## In5As2Sb3 (R3m), under 0.5 GPa pressure
PBE results
average volume per atom: 33.3 Å3/atom

## NiPt (Pm-3m)
PBE results
average volume per atom: 13.3 Å3/atom

## GeSnSeTe (P4/mmm)
PBE results
average volume per atom: 27.6 Å3/atom

## beta-MoGe2 (I4/mmm), +3.6% shear deformation between [100] and [001]
PBEsol results
DOS near E_F (about ±0.2 eV): 0.234 states/eV per atom
average v_F: 4.028 10⁵ m/s

## SiSSe (P3m1), lattice fixed to that of GeSSe
PBE+D3(BJ) results
lowest zone-center optical phonon frequency (negative if imaginary): 172.8 cm⁻¹

## orthorhombic BaBr2 (Pnma)
MACE-MPA-0+D3(BJ) (machine-learned potential) results
average volume per atom: 33.7 Å3/atom
experiment: volume = 33.90 Å³/atom (diffraction)

## MgLaScO4 (I4mm), under 8 GPa pressure
PBE results
average volume per atom: 12.0 Å3/atom

## WO3 (Pm-3m), +1.5% uniaxial strain along [111]
PET-MAD-S 1.6 (machine-learned potential) results
remark: without LO-TO splitting
maximum zone-center phonon frequency (no LO-TO splitting): 565 cm⁻¹

## fluorite-type CoSi2 (Fm-3m), +2.4% uniaxial strain along [111], other dimensions held
LDA results
lowest zone-center optical phonon frequency (negative if imaginary): 318.4 cm⁻¹

## TaN (P-62m), +3% equibiaxial strain in (0001), other strain components zero
PBEsol results
energy relative to the unstrained structure: 45.30 meV/atom
average of the two in-plane principal stresses (tension taken as positive): 20.46 GPa

## cubic SrSnO3 (Pm-3m)
PBE results
average volume per atom: 13.9 Å3/atom
experiment: SrSnO3 (Pnma): volume = 13.13 Å³/atom (diffraction)

## Ag2CaH2Cl2 (P4/mmm)
r²SCAN+D3(BJ) results
theoretical bandgap energy: 0.00 eV